DFT results

hybrid DFT (HSE06) run on BaRh2Zn (space group R3m), (11-20) surface, 6.6 Å film finished: computed band gap Eg = 0.00 eV
HSEsol run on CrLaS3 (space group Pnma), (010)-oriented surface, 5.7 Å film finished: computed band gap Eg = 1.26 eV
DFT (r2SCAN) run on GaNi2V (space group I4/mmm), (100)-oriented surface, 7.8 Å film finished: computed band gap Eg = 0.00 eV
BEEF-vdW run on Zn2NiSc3 (space group P4/mmm), (110)-oriented surface, 4.6 Å film finished: computed band gap Eg = 0.00 eV
hybrid DFT (HSE06) run on VTiC2, film with its surfaces parallel to the (11-20) planes, about 7 Å thick (on the ordered crystal's own axes), with W for the outermost V finished: computed band gap Eg = 0.00 eV
PBEsol+SOC run on Fe3Al (space group I4/mmm), (100) surface, 4.0 Å film finished: computed band gap Eg = 0.00 eV [observed: bulk Fe3Al (Fm-3m): band gap 0 eV (metallic, no gap)]
hybrid DFT (HSE06) run on PtLa, film with its surfaces parallel to the (110) planes, about 13 Å thick, with Sc for the outermost La finished: computed band gap Eg = 0.00 eV
hybrid DFT (HSE06) run on Ti2ZrNbAs2 (space group Cmcm) finished: computed band gap Eg = 0.00 eV
DFT (LDA) run on NiPt3O8 (space group R-3m) finished: computed band gap Eg = 0.53 eV
HSE06+D3 run on CoAsO4 (space group C2/m), sheet, 2 layers finished: computed band gap Eg = 4.31 eV
hybrid DFT (HSE06) run on MoSnZrSe6 (space group P-31c) finished: computed band gap Eg = 0.00 eV
revTPSS run on B8P2As2Bi3Sb (space group Pm) (remark: doubtful: the gap is so narrow that the bands may be crossed or inverted) finished: computed band gap Eg = 0.12 eV
r²SCAN+D3(BJ) run on InScY2N4 (space group Pmm2), (100)-oriented surface, 11.9 Å film finished: computed band gap Eg = 1.52 eV
hybrid DFT (HSE06) run on NiHfSi2 (space group P21/m) finished: computed band gap Eg = 0.00 eV
DFT (r2SCAN) run on Mg3HgTe4 (space group Pmm2) finished: computed band gap Eg = 1.78 eV
r²SCAN+D4 run on AlGa2BAs4 (space group R3m), (11-20)-oriented surface, 5.8 Å film finished: computed band gap Eg = 0.42 eV
HSE12 run on YAsS4 (space group P-1), 2D slab, 1 layer finished: computed band gap Eg = 3.20 eV
HSE06+D3 run on ZrSnBr6 (space group C2/m) finished: computed band gap Eg = 2.65 eV
hybrid DFT (HSE06) run on TaNb2Ge2 (space group P4/mbm) finished: computed band gap Eg = 0.00 eV
SCAN+rVV10 run on Ru3CrNb2 (space group R-3m) finished: computed band gap Eg = 0.00 eV
hybrid DFT (HSE06) run on Pb4CaBa (space group Pnma) finished: computed band gap Eg = 0.00 eV
DFT-PBEsol run on ZrPdAs2, film with its surfaces parallel to the (100) planes, about 8 Å thick (on the ordered crystal's own axes), with Zn for the outermost Pd finished: computed band gap Eg = 0.00 eV
BEEF-vdW run on SrMg2As2 (space group P-3m1), (10-11) surface, 16.9 Å film finished: computed band gap Eg = 1.39 eV
DFT (LDA) run on CaIn2SnBi2 (space group Pmc21) finished: computed band gap Eg = 0.00 eV
hybrid DFT (HSE06) run on Pb2AcNaS4 (space group I4/mmm), (100)-oriented surface, 11.8 Å film finished: computed band gap Eg = 2.32 eV
HISS run on Ni4Sc5Mg (space group P4/mmm), (110)-oriented surface, 8.9 Å film finished: computed band gap Eg = 0.00 eV
hybrid DFT (HSE06) run on ReLi2Br6 (space group P-31m), 2D slab, 1 layer (remark: not the ground state) finished: computed band gap Eg = 2.82 eV
WC run on Li4SSe (space group P4/mmm) finished: computed band gap Eg = 2.82 eV
hybrid DFT (HSE06) run on Pt2CoFe (space group I4/mmm), (100)-oriented surface, 5.7 Å film finished: computed band gap Eg = 0.00 eV
hybrid DFT (HSE06) run on L12 MnPt3 (space group Pm-3m), (311) surface, 5.8 Å film finished: computed band gap Eg = 0.00 eV
hybrid DFT (HSE06) run on ZnCd2Se3 (space group P3m1), (11-20)-oriented surface, 10.5 Å film finished: computed band gap Eg = 2.25 eV [observed: bulk ZnCd2Se3 (alloy, P63mc): band gap 1.99 eV (295 K, photoluminescence)]
DFT-PBEsol run on Ni4Pd4Co (space group I4/mmm) finished: computed band gap Eg = 0.00 eV